Within PET-OMat-S+D3(BJ) (machine-learned potential), Al2 Ga1 N1 P2 [I$\bar{4}$m2, tetragonal] is found to have a volume of 16.2 Å³ per atom.
Within DFT (PBE), orthorhombic calcium chloride [Pnnm, orthorhombic] is found to have a volume of 28.9 Å³ per atom. Experimentally, it has a volume of 28.09 Å³/atom (diffraction).
the indium aluminum nitride In$_2$AlN$_3$ [P$\bar{3}$m1, trigonal] was studied in DFT (PBEsol), where its incompressibility equals 202 GPa.
Within DFT (PBEsol), ordered Sn$_{0.25}$Si$_{0.75}$ [P3m1, trigonal] ((0001) plane strained biaxially by +1%) is found to have a VRH shear modulus G of 40.67 GPa, a Hill-averaged Young's modulus of 101.8 GPa, an elastic modulus C$_{11}$ of 121.4 GPa, an elastic modulus C$_{12}$ of 46.18 GPa, an elastic modulus C$_{13}$ of 29.53 GPa and an elastic modulus C$_{33}$ of 163.3 GPa.
Within DFT (PBE), Ti2CIn [P63/mmc] (remark: doubtful: it includes the strain energy of another functional's geometry) is found to have a formation energy from the elements of -0.71 eV per atom.
Within DFT (PBEsol), rocksalt lanthanum monosulfide [Fm$\bar{3}$m, cubic] is found to have an EPC constant λ of 0.349 and an electron mean free path (EMFP) at 300 K of 8.065 nm.
Within DFT (PBEsol), lead metatantalate [P$\bar{3}$1m, trigonal] is found to have a m$_e$* of 0.89 m0.
cubic diamond (carbon) was studied in DFT (PBE), where its m$_e$* equals 0.40 m0. In the lab, C (Fd-3m) shows an electron mass of 0.386 m_e (diamond, single crystal, conductivity, time-resolved cyclotron resonance).
lithium zinc phosphide [F$\bar{4}$3m, cubic] was studied in PET-OMat-S (machine-learned potential), where its volume equals 15.8 Å³ per atom. Experimentally, LiZnP (F-43m) has a volume of 16.08 Å³/atom (diffraction).
Within PBE+D3, B2 P1 Sb1 [R3m, rhombohedral] is found to have a computed direct band gap of 1.478 eV.
rhombohedral potassium niobate (uniaxial strain ε = -0.5% along [0001]) was studied in DFT (PBE), where its volume equals 13.3 Å³ per atom. Measurements on unstrained KNbO3 (P4mm) find a volume of 12.98 Å³/atom (diffraction).
cubic cadmium telluride was studied in DFT (PBEsol), where its harmonic mean of the directional hole effective masses equals 0.136 m0, its VRH shear modulus G equals 13.89 GPa, its Hill-averaged Young's modulus equals 37.48 GPa, its elastic modulus C$_{11}$ equals 52.60 GPa, its elastic modulus C$_{12}$ equals 35.92 GPa and its elastic modulus C$_{44}$ equals 19.55 GPa. When it is measured, the hole mass is 0.66 m_e (zincblende, 77 K), the shear modulus is 14 GPa (polycrystal, 298 K), the Young's modulus is 37 GPa (zincblende), the C11 is 53.5 GPa (300 K), the C12 is 36.81 GPa (zincblende, 298 K) and the C44 is 20.2 GPa (300 K).